DFT results

PBEsol gives a (10-10) slab of Ta₂WN₃ (slab thickness of about 9 Å, indexed in the ordered cell, N atoms nearest the surface replaced with C) a WF of 4.7 eV.
vdW-DF-C09 predicts that the (11-20) surface of HfMoN2 (space group P-6m2) (4.5 Å film) has a WF of 3.5 eV.
PBEsol predicts that a (11-20) film of AgAl3 (about 10 Å thick) has a WF of 4.2 eV.
PBEsol predicts that a (10-10) slab of delta-AuSn (space group No. 194) (7.5 Å slab) has a WF of 4.3 eV.
PBEsol gives a (0 1 0) slab of orthorhombic PdSi (6.9 Å slab) a WF of 4.7 eV.
vdW-DF gives a (0 1 0) slab of monoclinic NiAgAl₂ (space group No. 12) (7.1 Å slab) a WF of 4.2 eV.
r2SCAN gives a (10-10) slab of hexagonal MoN (space group No. 194) (12.3 Å slab) a WF of 4.8 eV. Experiment gives MoN (phase not stated) a work function of 5.33 eV (capacitor top electrode material).
PBEsol predicts that a (11-20) slab of rhombohedral FePd (space group No. 166) (5.3 Å slab) has a WF of 4.5 eV.
PBEsol predicts that the (11-20) surface of CoAg (space group R-3m) (6.7 Å film) has a WF of 4.4 eV.
LDA gives an ultrathin sheet of rhombohedral TiSn₂Se₆ (space group No. 148) (1 monolayer) a WF of 6.1 eV.
HSE06 gives a neutral Te-site vacancy (next to 3 Sb) in a sheet of SnScSbTe₄ (calculated in a cell of 28 atoms) (remark: doubtful) a WF of 4.2 eV.
PBEsol predicts that a (1 0 1) slab of θ-Al₂Cu (7.5 Å slab) has a WF of 4.5 eV.
PBEsol gives a (1 1 1) slab of L12 Fe₃Ni (6.1 Å slab) a WF of 5.1 eV.
PBEsol gives the (110) surface of Heusler FeCo2Ge (space group Fm-3m) (6.0 Å film) a WF of 4.8 eV.
PBEsol gives a (1 1 0) slab of tetragonal HfTi₂N₂O (space group No. 107) (4.3 Å slab) a WF of 2.6 eV.
PBEsol predicts that the (100) surface of MnP-type IrSi (space group Pnma) (8.3 Å film) has a WF of 5.1 eV. As measured, IrSi (Pnma) has a work function of 5.08 eV (photoemission in UHV).
PBE predicts that the (010) surface of ZrTi2FeNi2 (space group P21/m) (8.2 Å film) (remark: doubtful) has a WF of 4.0 eV.
PBEsol gives a (11-20) slab of hexagonal NiFe (space group No. 187) (4.9 Å slab) a WF of 4.4 eV.
PBEsol gives the (110) surface of RePtS2Te2 (space group Imm2) (10.2 Å film) a WF of 5.0 eV.
PBE gives a (0 0 1) slab of alpha-MoSi₂ (space group No. 139) (11.7 Å slab) a WF of 4.4 eV. As measured, MoSi2 (I4/mmm) has a work function of 4.73 eV.
r2SCAN gives a (10-10) slab of trigonal AgCu₂ (space group No. 164) (4.7 Å slab) a WF of 4.5 eV.
r2SCAN predicts that an ultrathin sheet of orthorhombic MoVS₄ (space group No. 51) (2 layers thick) has a WF of 6.1 eV.
PBEsol predicts that a (0 0 1) slab of monoclinic WMo₂Ge₄Si₂ (space group No. 12) (18.7 Å slab) has a WF of 4.5 eV.
PBE predicts that a (10-10) slab of hexagonal WAs (space group No. 186) (7.9 Å slab) has a WF of 4.4 eV.